Computed values

Q: What does HSEsol give for Ag2GeS3 in Cmc21, #36?
A: The lattice constant a is 11.730 Å, the lattice constant b is 6.954 Å and the lattice constant c is 6.381 Å.
In the lab, it shows a = 11.791, b = 7.079, c = 6.344 Å (diffraction, on the paper's own axes).

Q: What does BLYP give for CaCuP2O7 in P21/c, #14?
A: The computed band gap is 0.87 eV.

Q: What does vdW-DF3-opt2 give for cubic rubidium hexabromotellurate?
A: The formation energy is -1.07 eV per atom.

Task: estimate the HSEsol result for Cs2ZnGe3S8 in P21/c, #14 (remark: it relaxed far from the starting structure).
Answer: lattice constant a 7.242 Å, lattice constant b 16.870 Å, lattice constant c 15.500 Å and cell angle β 124.06 degrees

Task: estimate the BLYP result for KAl3(SO4)2(OH)6 in R-3m.
Answer: volume 10.2 Å³ per atom
When KAl3(SO4)2(OH)6 (R-3m) is measured, the volume is 9.42 Å³/atom (diffraction).

Task: estimate the r2SCAN+D4 result for iron pyroborate (Fe2B2O5) in P-1, #2.
Answer: formation energy -2.03 eV per atom

Task: estimate the PBE+D3 result for γ-silicon nitride.
Answer: volume 8.3 Å³ per atom
Measurements on Si3N4 (P63/m) find a volume of 10.42 Å³/atom (diffraction).

Q: What does HSE06+D3 give for thallium tetrathiophosphate (Tl3PS4) in Pnma, #62?
A: The computed band gap is 2.54 eV.
Experiment gives it a band gap of 2.2 eV (from P K emission and absorption edges, error 0.3 eV, X-ray emission and absorption).

Q: What does revPBE give for antifluorite sodium sulfide?
A: The elastic constant C33 is 50.2 GPa, the elastic constant C44 is 16.1 GPa and the elastic constant C66 is 16.1 GPa.
In the lab, it shows a C44 of 21.3 GPa (antifluorite).

Task: estimate the DFT (PBEsol) result for Cu2NiSn in Fm-3m.
Answer: lattice constant a 5.974 Å
Experimentally, it has a = 5.958 Å (Cu2MnAl type).

Q: What does BEEF-vdW give for witherite (barium carbonate)?
A: The formation energy is -2.33 eV per atom.
As measured, it has a formation enthalpy of -1218.8 kJ/mol (witherite, 298.15 K).

Task: estimate the HSE06+D3 result for calcium metavanadate (CaV2O6) in C2/m, #12 (remark: of the electrons alone, at long wavelengths).
Answer: refractive index 1.89 and birefringence 0.160